| compound | space group | case | method | computed bandgap [eV] | experimental value |
|---|---|---|---|---|---|
| AuCs3Br2 | I4/mmm | - | HSE06 | 3.32 | - |
| ordered BeS0.5Se0.5 | P-4m2 | +2% biaxial strain parallel to (100) | AM05 | 2.36 | - |
| YIn2Sc2N5 | R-3m | - | HSE06 | 1.73 | - |
| Sr3PCl3 | Pm-3m | on the lattice of Ca3PCl3 | TPSSh | 1.77 | - |
| PdCu | P3m1 | - | HSE06 | 0.00 | PdCu (Pm-3m): band gap = 0 eV (metallic, no gap) |
| In2Ga2PAs3 | Pmm2 | - | HSE06 | 0.82 | - |
| AlB2N3 | I-4m2 | +1.5% biaxial strain parallel to (110) | PBEsol | 2.79 | - |
| CdIn2SiP4 | I-42m | - | PBEsol | 1.26 | - |
| cubic zirconium trialuminide | - | at p = 12 GPa | HISS | 0.00 | ZrAl3 (tetragonal, I4/mmm) at ambient pressure: band gap = 0 eV (a metal, no gap) |
| ordered BeSn0.5Si0.5As2 | I-4 | +1.6% (110) biaxial strain, out-of-plane dimension fixed | TASK | 1.17 | - |
| NaBC | P63/mmc | +1.5% biaxial strain parallel to (0001) | LDA | 1.15 | - |
| Ni4AuPdRh2Ge4 | I4mm | -0.8% biaxial strain parallel to (001) | PBEsol | 0.00 | - |